Calculated properties

Al6Cu2AgNi [P3m1, No. 156] | DFT-PBEsol | density of states within about 0.2 eV of the Fermi level 0.277 states/eV per atom | shear modulus (Hill average) 55.54 GPa | Young's modulus (Hill average) 143.9 GPa | elastic constant C11 191.6 GPa | elastic constant C12 85.65 GPa | elastic constant C13 65.76 GPa
MgRb2Cl2Br2 [I4/mmm, No. 139], (100) surface plane, 12.5 Å film | SevenNet-0+D3(BJ) (machine-learned potential) | surface energy 0.30 J/m2
CrMgRb2H6 [P-3m1, No. 164] | DFT-HSE06 | volume 16.1 Å³/atom
InSc3Y2N6 [P2/m, No. 10] | AM05 | calculated widest gap near the Fermi level 0.483 eV | calculated gap between filled and empty levels 0.483 eV
KInP [C2/m], neutral P vacancy, 36-atom cell | DFT-HSE06 | calculated widest gap near the Fermi level 0.599 eV | calculated gap between filled and empty levels 0.000 eV
CoMg4 [C2/c, No. 15], point defect Ni_{Co}, 1 in 6 | DFT-r2SCAN | density of states within about 0.4 eV of the Fermi level 0.421 states/eV per atom | spin polarisation near the Fermi level -21.66 % | net spin moment of the cell 6.73 μB | largest spin moment on one atom 1.574 μB
AlYSi2 [P-3m1, No. 164] | WC | density of states within about 0.4 eV of the Fermi level 0.304 states/eV per atom
Co3Ge2 [R-3m, No. 166], (10-11) surface plane, 8.3 Å film | DFT-PBEsol | net magnetic moment 0.34 μB/atom
LT-PtTiGe, point defect Lu_{Pt}, 12.5% Lu | DFT-r2SCAN (remark: doubtful: the cells may differ in a second way, such as a distortion that only some of them made, so their differences needn't come from the stated change) | calculated gap between filled and empty levels 0.181 eV
ordered Ta1.5Nb0.5O5 [P1, No. 1], point defect Vac_{O}^0 (site 8 of 10), 28-atom cell, from the pure elements | DFT (LDA) (remark: doubtful: it includes the strain energy of another functional's geometry) | formation energy 6.94 eV
Cu2ThBa2S5 [C2/m, No. 12], (010) surface plane, 8.1 Å film | DFT-r2SCAN | electron affinity 2.66 eV
GdAl2Si2 [P-3m1] | r2SCAN+SOC | net magnetic moment 1.43 μB/atom
Mo4TeSe2S5, sheet | WC | calculated band gap 1.59 eV
Ag2TeS2Se [Cmc21, No. 36], (010) surface plane, 12.6 Å film | PET-OMAD-S (machine-learned potential) | surface energy 0.06 J/m2
Fe5Cr4 [I4/mmm, No. 139] | MEAM (force field) | volume 11.8 Å³/atom
Al3In3As4Sb2 [Cm, No. 8], point defect Vac_{As}^0 (site 4 of 4), 36-atom cell, from the pure elements | DFT-r2SCAN (remark: doubtful) | formation energy 2.87 eV
UAs2 [P4/nmm], (100) surface, 7.8 Å film | MACE-MPA-0 (machine-learned potential) | surface energy 1.24 J/m2
tetragonal MoBaO4, point defect Li_{Mo}, 1 in 8 | RS-DDH (remark: doubtful) | calculated widest gap near the Fermi level 2.546 eV; vs experiment: MoBaO4 (I41/a): optical gap = 4.43 eV (at an unstated temperature, by optical absorption, on a single crystal)
Fe2Mn3Ge3 [P63/mcm, No. 193], point defect Mo_{Fe}, 1 in 8 | DFT-r2SCAN | substitution energy 0.02 eV
ZrNiIr [Imma] | DFT-r2SCAN | density of states within about 0.4 eV of the Fermi level 0.944 states/eV per atom
MoW3S3Te5 [P1, No. 1], point defect Vac_{Te}^0 (site 3 of 5), 24-atom cell, from the pure elements | rVV10 | formation energy 2.19 eV
Mn6Rh5Pd [Cmmm], (010) surface, 12.7 Å film | DFT-HSE06 | density of states within about 0.2 eV of the Fermi level 0.358 states/eV per atom | spin polarisation near the Fermi level 26.60 % | largest spin moment on one atom 4.424 μB
ordered AlP0.5As0.5 [I-42d, No. 122], (110) surface plane, 9.8 Å film | r2SCAN+D3(BJ)-ATM (remark: doubtful: it includes the strain energy of another functional's geometry) | surface energy 1.06 J/m2
Co3Ta [I4/mmm, No. 139], (100) surface plane, 7.2 Å film | DFT-r2SCAN (remark: doubtful) | work function 4.42 eV
SnAuCu [I4/mmm, No. 139] | DFT (LDA) | volume 17.4 Å³/atom
Ga3RhIr2Mg3 [P-62m, No. 189], (10-10) surface plane, 6.3 Å film | DFT-r2SCAN | surface energy 1.67 J/m2
Cu2CaBaSi2 [P-3m1, No. 164], (11-20) surface plane, 8.2 Å film | DFT-r2SCAN | mean distance to the nearest neighbour 2.582 Å | distance between the film's outermost nuclei 6.699 Å | shortest distance between two atoms 2.278 Å
RhCu5 [Cmmm], (100) surface, 7.3 Å film | DFT-r2SCAN | work function 4.75 eV
Ir2Si [Pnma, No. 62], point defect Al_{Si}, 1 in 8 | DFT-r2SCAN | substitution energy -0.30 eV
MgLaAg2 [P63/mmc] | MS-B86bl (remark: doubtful: it includes the strain energy of another functional's geometry) | formation energy -0.33 eV/atom
Ta4Ti3SiC4 [P3m1, No. 156] | SOGGA11 | density of states within about 0.4 eV of the Fermi level 0.496 states/eV per atom
Ga7MgBa2 [P-4m2, No. 115], point defect Ag_{Mg}, 1 in 4 | DFT-r2SCAN | lattice constant a 4.544 Å | lattice constant c 11.07 Å | mean distance from the doped site to its 4 nearest neighbours 2.664 Å | change in volume per atom -0.451 %